* HfNb2TiSi4 (Pmmm), at 10 GPa: PBEsol volume 15 A^3/atom
* W₃TiSi₅ (Cm): rev-vdW-DF2 volume 14 A^3/atom
* CdVN₂ (R-3m), in the unit cell of MnVN₂: PBEsol net magnetization 0.2 μ_B/atom
* InS (indium monosulfide) (Fm-3m), at 1 GPa: PBE volume 23 A^3/atom [experiment: InS (Pnnm) at ambient pressure: volume = 23.29 Å³/atom (diffraction)]
* MnFeCo2Ni4 (Pmm2), +2% uniaxial strain along [100]: r2SCAN DOS near EF (about ±0.2 eV) 0.696 states/eV per atom, spin polarization near the Fermi level -58.95 %, largest single-site spin moment (m_max) 3.491 μB
* BaMoS₃ (P6₃/mmc), +0.8% (11-20) biaxial strain: PBEsol net magnetization 0.3 μ_B/atom
* GeAl (Cmmm): PET-OMAD-S (machine-learned potential) formation energy 0.1 eV atom⁻¹
* HfZr₃O₈ (Amm2), +1.5% (001) biaxial strain: PBEsol volume 11 A^3/atom
* TaNbSe2S2I4, sheet, +1.5% uniaxial strain in its plane, at right angles to a shortest lattice vector: PBEsol cell length a 7.150 angstrom, unit-cell edge length b 11.75 angstrom, nearest-neighbor distance averaged over all atoms 2.540 angstrom, thickness d from the bottommost to the topmost atom 4.362 angstrom, shortest Nb–neighbor distance in the first coordination shell 2.477 angstrom, distance from niobium to the furthest atom in its first coordination sphere 2.959 angstrom
* rock-salt SnSb (Fm-3m), +2% uniaxial strain along [111], other dimensions held: LDA elastic strain energy 2.817 meV atom⁻¹, stress along the uniaxial loading direction (positive for tension) 1.535 GPa
* Ge₂ZrSiO₆ (P4/mmm): r2SCAN (remark: doubtful) harmonic mean of the directional hole effective masses 1.485 m₀
* VN (vanadium mononitride) (P4/nmm), at 4 GPa: vdW-DF-cx volume 8 A^3/atom [experiment: VN (Fm-3m) at ambient pressure: volume = 8.77 Å³/atom (diffraction)]
* FePdB₂ (Amm2), (001) biaxial strain, ε∥ = +2.4%, ε⊥ = 0: PBE nearest-neighbor distance averaged over all atoms 2.016 angstrom, shortest Fe–neighbor distance in the first coordination shell 2.166 angstrom, distance from iron to the furthest atom in its first coordination sphere 2.284 angstrom
* LuBi₂O₄Cl (P4/mmm): HSE06 theoretical min. direct gap 2.674 eV
* rock-salt YSe (Fm-3m), at 4 GPa: PBEsol volume 22 A^3/atom [experiment: YSe (Fm-3m) at ambient pressure: volume = 23.76 Å³/atom (diffraction)]
* Cs₃Bi₂ (C2/c), uniaxial strain ∥ [100]: +1%: PBEsol volume 50 A^3/atom [experiment: unstrained Cs3Bi2 (C2/c): volume = 50.91 Å³/atom (293 K, diffraction)]